InGa<sub>2</sub>Al<sub>4</sub>P<sub>7</sub> (Imm2, orthorhombic) by r2SCAN -> lattice constant a 3.908 Å, lattice constant b 3.911 Å, lattice constant c 38.76 Å
Y<sub>6</sub>PdIn<sub>2</sub> (P-62m, hexagonal), point defect Zr<sub>Y</sub> (14-fold site), 1 out of 18 by r2SCAN -> lattice constant a 8.729 Å, lattice constant c 3.815 Å, mean distance from the doped site to its 2 nearest neighbours 2.717 Å, change in volume per atom -1.272 %
2H-WTe2 (P63/mmc), Bi substituting for Te, 1 in 16 by r2SCAN+rVV10 -> lattice constant a 3.539 Å, lattice constant c 14.32 Å, mean distance from the doped site to its 3 nearest neighbours 2.863 Å, change in volume per atom 0.194 %
Zn<sub>3</sub>Mo<sub>2</sub>O<sub>9</sub> (P2<sub>1</sub>/m, monoclinic), point defect Ti<sub>Mo</sub> (site 2 of 2), 1 out of 4 by r2SCAN -> lattice constant a 7.739 Å, lattice constant b 7.082 Å, lattice constant c 8.338 Å, mean distance from the doped site to its 4 nearest neighbours 1.813 Å, change in volume per atom -0.396 %
TiTa<sub>2</sub>Nb<sub>5</sub>C<sub>4</sub> (P3m1, trigonal) by r2SCAN -> lattice constant a 3.115 Å, lattice constant c 19.85 Å
HfMoCr4 (F-43m), Na substituting for Hf, 1 in 4 by r2SCAN -> lattice constant a 6.890 Å, mean distance from the doped site to its 16 nearest neighbours 2.864 Å, change in volume per atom -0.780 %
gamma-silver sulfide iodide, point defect Cl<sub>S</sub>, 1 out of 7 by r2SCAN -> lattice constant a 6.891 Å, lattice constant c 8.767 Å, mean distance from the doped site to its 6 nearest neighbours 2.880 Å, change in volume per atom 1.730 %
Mg<sub>3</sub>Cd<sub>4</sub>ZnO<sub>8</sub> (Pmm2, orthorhombic), point defect F<sub>O</sub> (next to 5 Cd and 1 Zn), with 6.25% fluorine by r2SCAN -> lattice constant a 3.178 Å, lattice constant b 6.388 Å, lattice constant c 9.079 Å, mean distance from the doped site to its 6 nearest neighbours 2.362 Å, change in volume per atom 1.642 %
CsHg (P-1, triclinic), point defect Al<sub>Hg</sub> (7-fold site), 1 out of 16 by r2SCAN -> lattice constant a 7.260 Å, lattice constant b 7.637 Å, lattice constant c 7.674 Å, mean distance from the doped site to its 2 nearest neighbours 2.694 Å, change in volume per atom -0.152 %
Ir3Cu (P4/mmm), Rh substituting for Ir (next to 12 Ir), 16.7% Rh by r2SCAN -> lattice constant a 2.708 Å, lattice constant c 7.388 Å, mean distance from the doped site to its 12 nearest neighbours 2.687 Å, change in volume per atom -0.485 %
Hf2Ge (I4/mcm), Cr substituting for Hf, 1 in 16 by r2SCAN -> lattice constant a 6.564 Å, lattice constant c 5.286 Å, mean distance from the doped site to its 15 nearest neighbours 3.183 Å, change in volume per atom -1.091 %
La<sub>3</sub>CoGaS<sub>7</sub> (P6<sub>3</sub>, hexagonal) by HSE06 -> lattice constant a 10.13 Å, lattice constant c 6.162 Å; vs experimental value: a = 10.169, c = 6.008 Å (173 K, diffraction)
In<sub>5</sub>Te<sub>2</sub>Se<sub>2</sub>S (R3m, rhombohedral), point defect Cl<sub>S</sub>, 1 out of 4 by r2SCAN -> lattice constant a 4.226 Å, lattice constant c 53.42 Å, mean distance from the doped site to its 6 nearest neighbours 3.048 Å, change in volume per atom 2.436 %
PbGaBO4 (Pnma) by r2SCAN -> lattice constant a 7.047 Å, lattice constant b 5.917 Å, lattice constant c 8.261 Å; vs experimental value: a = 6.994, b = 5.893, c = 8.249 Å (299 K, diffraction, on the paper's own axes)
Nb<sub>2</sub>Fe (I4/mcm, tetragonal), point defect Co<sub>Fe</sub>, 1 out of 8 by r2SCAN -> lattice constant a 6.006 Å, lattice constant c 5.164 Å, mean distance from the doped site to its 10 nearest neighbours 2.589 Å, change in volume per atom -0.119 %
HfNiSb (Pmma, orthorhombic) by r2SCAN+D3(BJ) -> lattice constant a 4.011 Å, lattice constant b 3.168 Å, lattice constant c 9.633 Å, density 9.740 g/cm³, mean distance to the nearest neighbour 2.557 Å, mean distance from Sb to its nearest neighbour 2.595 Å
D024 TiPt3 (P63/mmc), In substituting for Ti (site 1 of 2), 1 in 8 by r2SCAN -> lattice constant a 5.563 Å, lattice constant c 9.084 Å, mean distance from the doped site to its 12 nearest neighbours 2.817 Å, change in volume per atom 0.933 %
MgSn<sub>3</sub>O<sub>4</sub> (I4mm, tetragonal) by rev-vdW-DF2 -> lattice constant a 3.860 Å, lattice constant c 18.94 Å, density 5.231 g/cm³, mean distance to the nearest neighbour 2.144 Å, mean spacing of the layers 9.471 Å
Ag<sub>4</sub>Al<sub>3</sub> (Immm, orthorhombic) by r2SCAN -> lattice constant a 3.018 Å, lattice constant b 3.848 Å, lattice constant c 19.70 Å, density 7.439 g/cm³, mean distance to the nearest neighbour 2.758 Å, shortest distance between two atoms 2.729 Å
SrRuSi<sub>3</sub> (I4mm, tetragonal) by r2SCAN -> lattice constant a 4.231 Å, lattice constant c 10.14 Å
AgCu<sub>2</sub>PS<sub>4</sub> (Pmn2<sub>1</sub>, orthorhombic), point defect Pd<sub>Cu</sub>, 1 out of 8 by r2SCAN -> lattice constant a 7.611 Å, lattice constant b 6.282 Å, lattice constant c 6.236 Å, mean distance from the doped site to its 4 nearest neighbours 2.395 Å, change in volume per atom 0.932 %
Zr<sub>2</sub>Fe<sub>2</sub>In (P4/mbm, tetragonal), point defect Ta<sub>Zr</sub>, 1 out of 12 by r2SCAN -> lattice constant a 7.219 Å, lattice constant c 3.434 Å, mean distance from the doped site to its 6 nearest neighbours 2.661 Å, change in volume per atom -1.094 %
wolframite-type magnesium molybdate, point defect Cr<sub>Mo</sub>, 1 out of 4 by HSE06 -> lattice constant a 4.669 Å, lattice constant b 5.683 Å, lattice constant c 4.819 Å, mean distance from the doped site to its 4 nearest neighbours 1.695 Å, change in volume per atom -1.799 %
Sr<sub>2</sub>Rh<sub>2</sub>Ga<sub>3</sub> (C2/m, monoclinic), point defect Ni<sub>Rh</sub>, 1 out of 8 by r2SCAN (remark: doubtful: the cells may differ in a second way, such as a distortion that only some of them made, so their differences needn't come from the stated change) -> lattice constant a 11.13 Å, lattice constant b 3.969 Å, lattice constant c 7.655 Å
Ir<sub>2</sub>AuSi<sub>2</sub> (I4/mmm, tetragonal), point defect As<sub>Si</sub>, 1 out of 18 by r2SCAN -> lattice constant a 3.676 Å, lattice constant c 11.38 Å, mean distance from the doped site to its 8 nearest neighbours 2.518 Å, change in volume per atom 0.410 %
Ce<sub>3</sub>AlC (R-3m, rhombohedral), point defect Ga<sub>Al</sub>, 1 out of 7 by PBEsol -> lattice constant a 6.864 Å, lattice constant c 8.404 Å, mean distance from the doped site to its 12 nearest neighbours 3.417 Å, change in volume per atom -0.204 %
Ta<sub>5</sub>Ga<sub>2</sub>C<sub>3</sub> (R-3m, rhombohedral), point defect Cl<sub>C</sub> (site 2 of 2), with 11.1% chlorine by r2SCAN -> lattice constant a 3.150 Å, lattice constant c 48.85 Å, mean distance from the doped site to its 6 nearest neighbours 2.487 Å, change in volume per atom 3.439 %
Sn<sub>11</sub>PbSi<sub>2</sub>O<sub>16</sub> (Pmm2, orthorhombic) by HSE06 -> lattice constant a 7.359 Å, lattice constant b 7.418 Å, lattice constant c 10.30 Å
Rb<sub>2</sub>TeCl<sub>2</sub>Br<sub>4</sub> (I4/m, tetragonal) by PBEsol -> lattice constant a 7.509 Å, lattice constant c 10.47 Å
Pt<sub>8</sub>Cu (I4/mmm, tetragonal), point defect Ni<sub>Pt</sub> (next to 2 Cu and 10 Pt), with 6.25% nickel by PBEsol -> lattice constant a 8.187 Å, lattice constant c 3.876 Å, mean distance from the doped site to its 12 nearest neighbours 2.696 Å, change in volume per atom -1.575 %
Ti2TaNbCo12 (P4/mmm) by PBEsol -> lattice constant a 7.118 Å, lattice constant c 3.556 Å
Ni<sub>3</sub>GeSi, (11-20)-cut slab, slab thickness of about 8 Å, surface indexed in the ordered cell by PBEsol -> lattice constant a 4.881 Å, lattice constant b 6.559 Å, mean distance to the nearest neighbour 2.302 Å, height between the outermost atoms 5.995 Å